Calculated properties

Q: What does DFT-HSE06 give for Cd2Si2PSb3 (C2, no. 5)?
A: The mass density is 5.074 g cm⁻³, the mean nearest-neighbour (NN) spacing is 2.471 Å, the lattice parameter along the a axis is 12.98 Å, the unit cell dimension b is 6.230 Å, the c lattice constant is 6.131 Å and the conventional unit cell angle β is 116.6 degrees.

Q: What does DFT-r2SCAN give for NiPtGe (P4/nmm, no. 129)?
A: The mass density is 13.31 g cm⁻³, the mean nearest-neighbour (NN) spacing is 2.391 Å, the lattice parameter along the a axis is 3.641 Å, the c lattice constant is 6.145 Å and the average distance from the Pt site to its 13 nearest neighbors is 2.843 Å.

Task: estimate the DFT-PBEsol result for Pt4ScY3Sb4 (P-43m, no. 215).
Answer: mass density 9.648 g cm⁻³, mean nearest-neighbour (NN) spacing 2.778 Å, lattice parameter along the a axis 6.477 Å, mean bond length at the Y site for 4-fold coordination 2.833 Å and mean bond length at the Sc site for 4-fold coordination 2.723 Å

Task: estimate the DFT-r2SCAN result for In2AuAgZr8 (C2/m, no. 12).
Answer: mass density 8.072 g cm⁻³, mean nearest-neighbour (NN) spacing 3.071 Å, lattice parameter along the a axis 8.696 Å, unit cell dimension b 8.717 Å, c lattice constant 7.198 Å and conventional unit cell angle β 107.6 degrees

Task: estimate the DFT-r2SCAN result for Cu3Al5 (Fmm2).
Answer: mass density 4.843 g cm⁻³, mean nearest-neighbour (NN) spacing 2.613 Å, lattice parameter along the a axis 5.420 Å, unit cell dimension b 7.505 Å, c lattice constant 10.98 Å and average distance from the Cu site to its 12 nearest neighbors 2.682 Å

Task: estimate the DFT-r2SCAN result for IrCu (I41/amd).
Answer: mass density 16.36 g cm⁻³, mean nearest-neighbour (NN) spacing 2.634 Å, lattice parameter along the a axis 3.743 Å, c lattice constant 7.412 Å and average distance from the Cu site to its 12 nearest neighbors 2.638 Å

Task: estimate the DFT-r2SCAN result for In2Ga3As3P2 (R3m).
Answer: mass density 5.028 g cm⁻³, mean nearest-neighbour (NN) spacing 2.452 Å, lattice parameter along the a axis 4.071 Å, c lattice constant 50.08 Å and average distance from the P site to its 4 nearest neighbors 2.481 Å

Task: estimate the DFT-r2SCAN result for ScLaSe2O2 (Aea2, no. 41).
Answer: mass density 5.518 g cm⁻³, mean nearest-neighbour (NN) spacing 2.178 Å, lattice parameter along the a axis 5.871 Å, unit cell dimension b 5.970 Å, c lattice constant 12.84 Å and mean bond length at the Sc site for 4-fold coordination 2.361 Å

Q: What does DFT-r2SCAN give for Ti5HfN6 (P-6m2, no. 187)?
A: The mass density is 7.048 g cm⁻³, the mean nearest-neighbour (NN) spacing is 2.139 Å, the lattice parameter along the a axis is 2.968 Å, the c lattice constant is 15.49 Å and the average distance from the Ti site to its 6 nearest neighbors is 2.134 Å.

Q: What does DFT-r2SCAN give for clinocervantite (antimony tetroxide)?
A: The mass density is 6.609 g cm⁻³, the mean nearest-neighbour (NN) spacing is 1.996 Å, the lattice parameter along the a axis is 12.13 Å, the unit cell dimension b is 4.864 Å, the c lattice constant is 5.405 Å and the conventional unit cell angle β is 104.2 degrees.
In experiments on SbO2 (C2/c), a = 12.057, b = 4.835, c = 5.384 Å (single crystal, single-crystal X-ray diffraction, on the paper's own axes). In experiments on SbO2 (phase not stated), the density is 6.641 g/cm³ (powder, specific gravity, heated at 740-830 C for 21 h).

Q: What does DFT-r2SCAN give for Ga2CuAuTe2Se2 (C2, no. 5)?
A: The mass density is 6.531 g cm⁻³, the mean nearest-neighbour (NN) spacing is 2.487 Å, the lattice parameter along the a axis is 13.33 Å, the unit cell dimension b is 5.860 Å, the c lattice constant is 5.892 Å and the conventional unit cell angle β is 116.1 degrees.

Q: What does DFT-PBEsol give for GaMnO3 (P63/mmc, no. 194)?
A: The mass density is 5.543 g cm⁻³, the mean nearest-neighbour (NN) spacing is 1.952 Å, the lattice parameter along the a axis is 3.199 Å, the c lattice constant is 11.68 Å and the average distance from the Mn site to its 6 nearest neighbors is 2.061 Å.

Q: What does DFT-PBEsol give for Al2RuMnMg2 (Cmmm, no. 65)?
A: The mass density is 3.922 g cm⁻³, the mean nearest-neighbour (NN) spacing is 2.581 Å, the mean bond length at the Ru site for 10-fold coordination is 2.650 Å and the mean bond length at the Mn site for 10-fold coordination is 2.663 Å.

Q: What does DFT-PBEsol give for SnPbBi2O6 (R-3, no. 148)?
A: The mass density is 8.585 g cm⁻³, the mean nearest-neighbour (NN) spacing is 2.172 Å, the lattice parameter along the a axis is 6.245 Å, the c lattice constant is 14.43 Å and the average distance from the Bi site to its 6 nearest neighbors is 2.391 Å.

Q: What does DFT-PBEsol give for MoCu2Ag (P4/mmm)?
A: The mass density is 10.05 g cm⁻³, the mean nearest-neighbour (NN) spacing is 2.655 Å, the lattice parameter along the a axis is 2.655 Å, the c lattice constant is 7.754 Å and the average distance from the Cu site to its 12 nearest neighbors is 2.684 Å.

Q: What does DFT-r2SCAN give for Zr3Ga (P63/mmc)?
A: The mass density is 6.903 g cm⁻³, the mean nearest-neighbour (NN) spacing is 2.995 Å, the lattice parameter along the a axis is 6.147 Å, the c lattice constant is 5.048 Å and the average distance from the Ga site to its 12 nearest neighbors is 3.064 Å.